Task: estimate the PET-OMat-S+D3(BJ) (machine-learned potential) result for SiGeS2Se2 (C2/m) (1 + 1 superlattice).
Answer: energy of formation -0.42 eV per atom

Q: What does r²SCAN give for TaNbZn4Tl2 (P4/mmm) (1 + 1 superlattice)?
A: The energy of formation is 0.15 eV per atom.

Task: estimate the r2SCAN-L result for HfZrTi2Te8 (P2/m, no. 10) (2 + 2 superlattice) (remark: doubtful: it includes the strain energy of another functional's geometry).
Answer: energy of formation -0.87 eV per atom

Q: What does mBEEF give for ZrTaV2GeSi (P4mm, no. 99) (1 + 1 superlattice) (remark: doubtful: it includes the strain energy of another functional's geometry)?
A: The energy of formation is -0.59 eV per atom.

Task: estimate the RPA@r2SCAN result for Mo2IrCo (I4/mmm, no. 139).
Answer: energy of formation -0.10 eV per atom

Q: What does rSCAN give for LaAuO3 (Ama2, no. 40) (remark: doubtful: it includes the strain energy of another functional's geometry)?
A: The energy of formation is -2.14 eV per atom.

Q: What does BEEF-vdW give for Al3BiTe2 (I4/mmm, no. 139) (remark: doubtful: it includes the strain energy of another functional's geometry)?
A: The energy of formation is -0.02 eV per atom.

Task: estimate the WC result for ScCuSi (P63/mmc, no. 194) (remark: doubtful: it includes the strain energy of another functional's geometry).
Answer: energy of formation -0.67 eV per atom

Q: What does GGA-PBEsol give for Sc2Ti2GaGe (P4mm, no. 99) (1 + 1 superlattice)?
A: The energy of formation is -0.61 eV per atom.

Q: What does OFR2 give for ZrMoMgC (P63mc, no. 186) (remark: doubtful: it includes the strain energy of another functional's geometry)?
A: The energy of formation is -0.27 eV per atom.

Task: estimate the GGA-PBEsol result for Cs2Tl2NiPdSe4 (Pmm2) (1 + 1 superlattice).
Answer: energy of formation -0.56 eV per atom

Q: What does SevenNet-0+D3(BJ) (machine-learned potential) give for BaGaBi (P3m1, no. 156) (remark: doubtful: it relaxed to a cell whose proportions differ from the given one's by over 8%)?
A: The energy of formation is -0.63 eV per atom.

Q: What does LAK give for TiZrSSe3 (Pm) (remark: doubtful: it includes the strain energy of another functional's geometry)?
A: The energy of formation is -1.40 eV per atom.

Task: estimate the optB88-vdW result for Zr3Sn (P63/mmc, no. 194) (remark: doubtful: it includes the strain energy of another functional's geometry).
Answer: energy of formation -0.34 eV per atom

Task: estimate the PET-OMat-S (machine-learned potential) result for ScInTeSe (Pm, no. 6) (2 + 2 superlattice).
Answer: energy of formation -0.99 eV per atom

Task: estimate the PET-MAD-S 1.6 (machine-learned potential) result for BaSrS6 (Pc, no. 7) (2 + 2 superlattice).
Answer: energy of formation -1.28 eV per atom

Task: estimate the mBEEF result for a two-dimensional structure of PbZnSe2 (remark: doubtful: it includes the strain energy of another functional's geometry).
Answer: energy of formation -0.42 eV per atom

Task: estimate the vdW-DF result for copper germanium sulphide (Imm2, no. 44) (remark: doubtful: it includes the strain energy of another functional's geometry).
Answer: energy of formation -0.40 eV per atom
In experiments on Cu2GeS3 (Cc), the formation enthalpy is -214 kJ/mol (by electromotive force measurements).

Task: estimate the HSE result for CsRbAg2Cd2Se4 (P-4m2, no. 115) (1 + 1 superlattice).
Answer: energy of formation -0.80 eV per atom

Q: What does LDA give for a two-dimensional structure of boron monoselenide?
A: The energy of formation is -0.12 eV per atom.

Task: estimate the r²SCAN result for MoWAg2CuAl3 (P4mm, no. 99) (1 + 1 superlattice).
Answer: energy of formation 0.18 eV per atom

Q: What does HSE give for Ge2AsP (Amm2, no. 38) (3 + 3 superlattice) (remark: doubtful: it includes the strain energy of another functional's geometry)?
A: The energy of formation is 0.10 eV per atom.

Task: estimate the GGA-PBEsol result for Ta3Zn (Pm-3n, no. 223).
Answer: energy of formation 0.09 eV per atom

Task: estimate the r2SCAN+D4 result for BaCdBiH (P4/nmm, no. 129).
Answer: energy of formation -0.64 eV per atom